First-principles data

Crystal	Symmetry	System	Functional	Remark	Result	lab value
La3YO4Cl4	I4mm, #107	-	MACE-MPA-0 (machine-learned potential)	-	Hill shear modulus 18.05 GPa; Young's modulus E in the Hill approximation 49.28 GPa; C11 138.3 GPa; C12 39.82 GPa; C13 46.76 GPa; C33 57.10 GPa	-
TaCrN2	Pmm2	-	PW91	-	DOS near E_F (about ±0.2 eV) 0.466 states/eV per atom; mean magnitude of the group velocity on the Fermi surface 2.513 10⁵ m/s; spin polarization ratio near the Fermi energy -12.81 %; largest on-site spin moment 0.222 μ_B	-
RuCoNi2Si8	Cmmm, #65	-	PBE	-	unit cell dimension a 7.771 Å; lattice parameter b 10.97 Å; c lattice constant 3.843 Å; crystal density 5.091 g/cm3; mean nearest-neighbor separation 2.341 Å; minimum distance from Si to its nearest neighbors 2.327 Å	-
hexagonal lithium peroxide	P63/mmc, #194	-0.8% uniaxial strain along [11-20]	PBEsol	-	volume 8 Å³ per atom	unstrained LiO (P63/mmc): volume 8.47 Å³/atom (diffraction)
ScAl3N4	Cm, #8	Cm order with 46% unlike pairs	PET-OMAD-S (machine-learned potential)	-	E − E(Cm order, 42% unlike pairs) -9.612 meV/atom	-
wurtzite cadmium sulfide	-	-	PBEsol	without LO-TO splitting	top zone-centre optical mode 298 1/cm	CdS (F-43m): highest zone-centre phonon 246 cm⁻¹ (film, 4.1 nm, 100 K, in situ resonant Raman)
vacancy-ordered double perovskite Cs2PbCl6	Fm-3m	+0.75% uniaxial strain along [111]	MACE-MPA-0 (machine-learned potential)	-	strain energy per atom 0.073 meV/atom; longitudinal stress in uniaxial tension (+) or compression (−) 0.087 GPa	-
MnVO4	Cmcm, #63	-	BLYP	-	calculated bandgap 0.0 eV	-
Ag3Bi2SbSe6	P-3m1, #164	-	HSE06	-	calculated bandgap 0.5 eV	-
Ba2TiSnO6	Amm2, #38	-	PBE	doubtful	direction-averaged hole mass m_h (harmonic mean) 1.143 mₑ	-
Lu	P63/mmc	+2% biaxial strain in the (0001) plane	r2SCAN	-	DOS near E_F (about ±0.2 eV) 1.671 states/eV per atom; mean magnitude of the group velocity on the Fermi surface 3.021 10⁵ m/s; strain energy per atom 6.309 meV/atom; average in-plane normal stress (+ tensile, − compressive) 2.105 GPa	-
In2GaSb3	P3m1	-	revPBE	doubtful	DOS near E_F (about ±0.2 eV) 0.032 states/eV per atom	-
ScGaN2O8	P-4	-	MACE-MPA-0 (machine-learned potential)	-	lowest optical-branch frequency at the BZ center (negative for an imaginary mode) 19.94 1/cm	-
silica	Pna21, #33	+1.5% uniaxial strain along [001]	HSE06@PBE	-	calculated bandgap 7.4 eV	unstrained SiO2 (quartz, P3121): band gap 9.0 eV (approximate)
SrPd2PAs	P4mm, #99	-	PBEsol	-	volume 19 Å³ per atom	-
WMo3S6Te2	Imm2, #44	-1.5% biaxial strain in the (010) plane	r2SCAN+D3(BJ)	-	electron effective mass 0.60 mₑ	-
Ge2Si	I-4m2, #119	-1% biaxial strain in the (110) plane	PET-MAD-S 1.6 (machine-learned potential)	-	lowest optical-branch frequency at the BZ center (negative for an imaginary mode) 84.60 1/cm	-
InAlGa2As2Bi2	Pm	-	MACE-MPA-0 (machine-learned potential)	-	formation energy -0.1 eV per atom	-
Au2Ta2P3Cl3	Amm2	-	PBE	-	volume 20 Å³ per atom	-
CoGe3Ni2Si3	I-4m2, #119	-	PET-OMat-S (machine-learned potential)	-	volume 14 Å³ per atom	-
Ga6N5P	P3m1	+2% biaxial strain in the (0001) plane	r2SCAN	-	calculated bandgap 0.0 eV	-
KLiTa2O6	Pmm2, #25	-	MACE-MPA-0 (machine-learned potential)	-	bulk modulus K 139 GPa	-
W3CrO12	Cm, #8	at 5 GPa	PBEsol	-	calculated lowest direct bandgap 1.182 eV	-
InGaAlAs3	Pmn21, #31	-	LDA	-	crystal density 5.060 g/cm3; mean nearest-neighbor separation 2.459 Å	-